Simulation summary

We ran GFN1-xTB (tight binding) on Pb3Se2Te2Zn (R-3m) and found that its shear modulus (Hill average) is 13.85 GPa, its Young's modulus (Hill average) is 39.08 GPa, its elastic constant C11 is 84.74 GPa, its elastic constant C12 is 64.49 GPa, its elastic constant C13 is 64.49 GPa and its elastic constant C33 is 108.3 GPa. We ran HSE06 hybrid DFT on O8PbSrW2 (I-4) and found that its lattice constant a is 5.481 Å, its lattice constant c is 12.06 Å, its density is 7.247 g/cm³ and its mean distance to the nearest neighbour is 1.923 Å. In experiments on Rh3Ta (Pm-3m), the volume is 14.38 Å³/atom (diffraction). We ran HSE06 hybrid DFT on L12 Rh3Ta (Pm-3m) and found that its volume is 14.2 Å³/atom. When ordered GaP0.25As0.25Sb0.5 (Amm2) is calculated with DFT-LDA, the bulk modulus is 67 GPa.